Simulation summary

CdSiN2 (space group I-42d) / HISS / calculated smallest direct gap: 4.509 eV
hcp Rh (space group P63/mmc) / DFT (r2SCAN) / elastic Debye temperature: 412.9 K [lab value: Rh (Fm-3m): Debye temperature = 480 K (compiled low-temperature limit)]
FrCs3Cl4 (space group Cmmm) / PET-MAD-S 1.6 (machine-learned potential) / shear modulus (Hill average): 5.54 GPa / Young's modulus (Hill average): 14.66 GPa / Poisson's ratio (Hill average): 0.323 / longitudinal speed of sound in a polycrystal: 2.410 km/s / transverse speed of sound in a polycrystal: 1.231 km/s / elastic Debye temperature: 116.9 K
YGe3 (space group Cmcm), (010) biaxial strain, ε = +2.4% / HISS / lowest optical phonon at the zone centre (negative if imaginary): -70.17 cm⁻¹
HfZrSn2As2 (space group P4mm) / SevenNet-l3i5 (machine-learned potential) / elastic constant C44: 15.29 GPa / Poisson's ratio (Hill average): 0.381 / longitudinal speed of sound in a polycrystal: 4.161 km/s / transverse speed of sound in a polycrystal: 1.823 km/s / elastic Debye temperature: 221.9 K
Na2GaF5 (space group P4/mmm) / DFT-PBEsol / electron effective mass: 0.58 m_e
Hf3Sn (space group P63/mmc) / DFT (r2SCAN) / density of states within about 0.2 eV of the Fermi level: 0.706 states/eV per atom
AlSCl (space group P21/m) / HSE06+D3 / lattice constant a: 5.608 Å / lattice constant b: 3.644 Å / lattice constant c: 7.563 Å / density: 2.030 g/cm³ / mean distance to the nearest neighbour: 2.148 Å / β of the conventional cell: 89.82 ° [lab value: AlSCl (orthorhombic): density = 1.87 g/cm³]